DFT results

NbRh7 in Fm-3m, neutral Nb-on-Rh antisite (next to 12 Rh), 32-atom simulation cell
functional: r2SCAN
density of states within about 0.4 eV of the Fermi level: 0.977 states/eV per atom

Mg2NbIr(110) surface in F-43m, slab thickness = 4.5 Å
functional: r2SCAN
mean distance to the nearest neighbour: 2.595 Å
distance between the film's outermost nuclei: 4.050 Å
shortest distance between two atoms: 2.479 Å

ZrNbNi2Si4 in P4mm
functional: PBEsol
volume: 14.2 Å³/atom

AuAgCu2 in P4/mmm
functional: r2SCAN
density of states within about 0.4 eV of the Fermi level: 0.265 states/eV per atom

antiperovskite Cu4N in Pm-3m
functional: SCAN
calculated band gap: 0.00 eV

CdHg6ZnSe8 in P-42m, neutral Se-on-Hg antisite (site 3 of 3), 32-atom host supercell, chemical potentials taken from the elemental phases
functional: r²SCAN+SOC
remark: doubtful: it includes the strain energy of another functional's geometry
formation energy: 1.94 eV

PtZn2Al in P63/mmc, Al-site Ge, 1 out of 8
functional: r2SCAN
density of states within about 0.4 eV of the Fermi level: 0.195 states/eV per atom

NbPtGe in Pnma
functional: TM
calculated band gap: 0.00 eV
measured: band gap = 0 eV (metallic, no gap)

Nb5WC3 in P3m1, W-site Cr, 1 out of 4
functional: HSE06
density of states within about 0.4 eV of the Fermi level: 0.299 states/eV per atom

magnesium orthogermanate (Mg2GeO4) in Pbam, (010) facet, slab thickness = 9.0 Å
functional: HSE06
calculated smallest direct gap: 5.066 eV
measured: Mg2GeO4 (spinel, Fd-3m): optical gap = 5.1 eV (film, spectroscopic ellipsometry)

CsNaPH in P3m1, P-site Ge, dopant: Ge, 11.1%
functional: r2SCAN
net spin moment of the cell: 1 μB
largest spin moment on one atom: 0.060 μB

Sn4S5SeTe2 in Pm, S-site Sb (site 3 of 5), 1 out of 10
functional: r²SCAN+D3(BJ)+SOC
density of states within about 0.4 eV of the Fermi level: 0.224 states/eV per atom